Computed values

At the HSE06 level, a neutral vacancy on the Rh sublattice in In₄Pd₂Rh (space group I4/mmm, #139) (28-atom supercell, referenced to the pure elements) (remark: doubtful: it includes the strain energy of another functional's geometry) shows a formation energy of 1.25 eV. At the HSE12s level, Pb replacing In (site 1 of 2) in In₂HgSe₂Te₂ (space group C2, #5) (substituted fraction x = 1/10) (remark: doubtful) shows a calculated maximum gap around the Fermi energy of 0.467 eV and a total magnetic moment per cell of 1 μ_B. According to HISS+SOC, the (100) GaPtMg₂Sr surface (space group I4mm, #107) (4.4 Å slab) has a calculated energy gap of 0.00 eV. According to PBEsol, a neutral Sc-on-Ag antisite defect (next to 6 Ag and 8 Sc) in Ag₃Sc₂ (space group I4/mmm, #139) (25-atom cell, Sc-rich growth conditions) has a formation energy of 0.64 eV. According to r2SCAN, the (112̄0) Au₂Sb surface (space group P6₃/mmc, #194) (4.2 Å slab) has a surface energy γ of 0.46 J m⁻². According to HISS, Cl replacing S in BiSc₂S (space group R3̄m, #166) (substituted fraction x = 1/7) has a near-Fermi-level density of states (DOS, window half-width ≈ 0.4 eV) of 0.338 states/eV per atom. According to HISS, the (110) Ni₃Fr₂Te₄ surface (space group Fmmm, #69) (8.6 Å slab) (remark: doubtful: the run may have ended in a false, metastable or unconverged electronic or spin state) has a calculated energy gap of 0.00 eV. According to HSEsol, the (100) Al₄GaN₅ surface (space group I4̄, #82) (3.5 Å slab) has an ionization energy of 6.21 eV. At the PBEsol level, neutral N at an interstitial site in Ir₆NbTi₅ (space group Immm, #71) (24-atom supercell, referenced to the pure elements) shows a formation energy of -1.27 eV. At the PBEsol level, BiY₄Te₃ (space group Cmmm, #65) shows a near-Fermi-level density of states (DOS, window half-width ≈ 0.4 eV) of 0.511 states/eV per atom. According to r2SCAN, Co replacing Fe in ZnFe₄W (space group F4̄3m, #216) (substituted fraction x = 1/16) has a lattice parameter a of 6.694 angstrom, a mean distance between the dopant and its 6 nearest neighbours of 2.358 angstrom and an atomic volume change ΔΩ/Ω0 of 0.088 %. At the PBEsol level, cubic antiperovskite Ca₃SiO shows a cell volume per atom of 20.3 Å³ per atom. As measured, Ca3SiO (Pnma) has a volume of 20.98 Å³/atom (diffraction). At the r2SCAN level, PdCo₂Sc₃ (space group P4/mmm, #123) shows a formation energy from the elements of -0.56 eV/atom. According to r2SCAN, a neutral vacancy on the In sublattice (site 2 of 4) in In₈Cu₄Ca (space group C2/m, #12) (supercell of 26 atoms) has a near-Fermi-level density of states (DOS, window half-width ≈ 0.4 eV) of 0.316 states/eV per atom. According to r2SCAN, the (112̄0) FeNaH₃ surface (space group P6₃/mmc, #194) (5.0 Å slab) has an electron work function of 2.82 eV. At the r²SCAN+rVV10 level, a neutral native Mg interstitial in MoMg₃O₆ (space group R3̄, #148) (40-atom supercell, referenced to the pure elements) (remark: doubtful: it includes the strain energy of another functional's geometry) shows a formation energy of -0.88 eV. According to PBEsol, the (100) NiCaAsN surface (space group P4/nmm, #129) (7.3 Å slab) has a near-Fermi-level density of states (DOS, window half-width ≈ 0.2 eV) of 0.519 states/eV per atom. According to BEEF-vdW, a neutral native Al interstitial in Al₄Co₂Rh (space group R3̄m, #166) (28-atom supercell, referenced to the pure elements) (remark: doubtful: it includes the strain energy of another functional's geometry) has a formation energy of -0.47 eV. At the MS-PBEl level, Sc₈As₄S₃ (space group C2/m, #12) shows a near-Fermi-level density of states (DOS, window half-width ≈ 0.4 eV) of 0.395 states/eV per atom. According to PBEsol, PbAlTi₆ (space group P3̄m1, #164) has a near-Fermi-level density of states (DOS, window half-width ≈ 0.4 eV) of 1.129 states/eV per atom and a max. Γ phonon freq. (computed cell) of 300.6 1/cm. At the r²SCAN+rVV10 level, CoAuF₆ (space group P1̄, #2) shows a formation energy from the elements of -1.66 eV/atom. At the r2SCAN level, a neutral Cu-on-Te antisite defect in ZnCu₃Te₄ (space group P4̄3m, #215) (32-atom supercell, referenced to the pure elements) shows a formation energy of 2.33 eV. At the PET-OMat-S+D3(BJ) (machine-learned potential) level, Cd replacing Cu in Hg₂CuBSe₄ (space group I4̄, #82) (substituted fraction x = 1/5) shows a ΔE_sub of -0.21 eV. According to r2SCAN, the (100) AuNb₈ surface (space group I4/mmm, #139) (4.8 Å slab) has an electron work function of 3.60 eV.